* Rh2PdAl [#139]: r2SCAN formation energy per atom -0.44 eV per atom
* CGeSi4 [P3m1]: PET-OMAD-S (machine-learned potential) bulk elastic modulus 101 GPa
* VW2MoSi8 [#123]: LDA density of states within about 0.4 eV of the Fermi energy 0.230 states/eV per atom
* TaNi4Al5 [#123]: mBEEF theoretical VBM–CBM gap 0.00 eV
* SrYSn4 [#119]: OFR2 formation energy per atom -0.41 eV per atom
* TiRu3 [#194]: r2SCAN+SOC density of states within about 0.2 eV of the Fermi energy 1.146 states/eV per atom
* Ge2Al3GaO8 [#1]: r2SCAN highest Γ-point phonon frequency of the simulation cell 1018 1/cm, energy relative to the composition-weighted average of GeGa2O4 and GeAl2O4 in their Ama2 forms 1.676 meV/atom
* Mo8CuAg [P-1]: EAM (force field) transverse elastic wave velocity in the polycrystal 3.168 km s⁻¹, elastic-constant Debye temperature T_D 419.1 K
* magnesium telluromolybdate (MgMoTeO6) [#149]: PBEsol formation energy per atom -1.77 eV per atom
* calcium disulfide (CaS2) [#140]: rMS-RPBEl average volume per atom 22.0 Å³/atom
* V2CuSi [#123]: PET-OMat-S (machine-learned potential) formation energy per atom -0.24 eV per atom
* phase III potassium nitrate: optB86b-vdW (remark: doubtful: it relaxed to a cell whose proportions differ from the given one's by over 8%) average volume per atom 14.6 Å³/atom [lab value: volume = 15.04 Å³/atom (123 K, diffraction)]
* ordered Mg0.5Zn0.5Te [#162]: WC (remark: doubtful: it includes the strain energy of another functional's geometry) formation energy per atom -0.46 eV per atom
* vanadium monoselenide (VSe) [#194], (0001) biaxial strain, ε = -1.6%: PBEsol (remark: not the ground state) average volume per atom 16.4 Å³/atom [lab value: unstrained VSe (P63/mmc): volume = 16.59 Å³/atom (diffraction)]
* V3Mo2Ru [P4/mmm]: PBEsol ρ_0λ within the basal plane 6.898 10⁻¹⁶ Ω m², c-axis resistivity–mean free path product 8.067 10⁻¹⁶ Ω m², isotropic Poisson ratio (VRH) 0.340, speed of sound (longitudinal, polycrystalline) 6.467 km s⁻¹, transverse elastic wave velocity in the polycrystal 3.183 km s⁻¹, elastic-constant Debye temperature T_D 444.4 K
* ordered In0.75Ga0.25As [#115]: HSE06 theoretical VBM–CBM gap 0.56 eV [lab value: In0.75Ga0.25As (alloy, F-43m): band gap = 0.57 eV (12 K, band-to-band photoluminescence peak)]